DFT results

Mo$_{2}$WHfTe$_{8}$ [C2] by HSE06 hybrid DFT -> computed VBM–CBM gap 0.0 eV
Mg5SSe4 [Immm], +3.6% uniaxial strain along [010], other dimensions held by B1WC -> computed VBM–CBM gap 2.7 eV
AlGa$_{4}$In$_{2}$P$_{7}$ [Imm2] by BEEF-vdW -> computed VBM–CBM gap 1.4 eV
monoclinic TaBiBa$_{2}$O$_{6}$, biaxial ε$_{∥}$ = +2%, (100) plane by DFT (PBEsol) -> computed VBM–CBM gap 2.4 eV; vs experiment: TaBiBa2O6 (R-3): band gap = 3.2 eV (film, 40 nm, optical absorption)
Al$_{2}$Ga$_{2}$ScN$_{5}$ [R3m], biaxial ε$_{∥}$ = +1%, (0001) plane by evGW0@r2SCAN -> computed VBM–CBM gap 3.9 eV
NiZn$_{5}$O$_{6}$ [C2/m] by GW (G₀W₀@HSE06) -> computed VBM–CBM gap 3.1 eV
GaPtCa$_{2}$O$_{6}$ [R$\bar{3}$], under 4 GPa by DFT-LDA -> computed VBM–CBM gap 0.0 eV
Sn3As2SeS5 [P1], -0.5% biaxial strain in the (010) plane by DFT (PBEsol) -> computed VBM–CBM gap 0.0 eV
Pb$_{2}$BaO$_{3}$ [Imma], in the unit cell of BaSn$_{2}$O$_{3}$ by r2SCAN meta-GGA -> computed VBM–CBM gap 1.7 eV
Pb$_{2}$MgSSe$_{2}$ [Cmc2$_{1}$], in the unit cell of MgHg$_{2}$SSe$_{2}$ by HLE17 -> computed VBM–CBM gap 0.9 eV
LiCu2AsS4 [I-42m, tetragonal] by r2SCAN-L -> computed VBM–CBM gap 0.7 eV
Ba2FeAg [R3m] by r2SCAN meta-GGA -> computed VBM–CBM gap 0.0 eV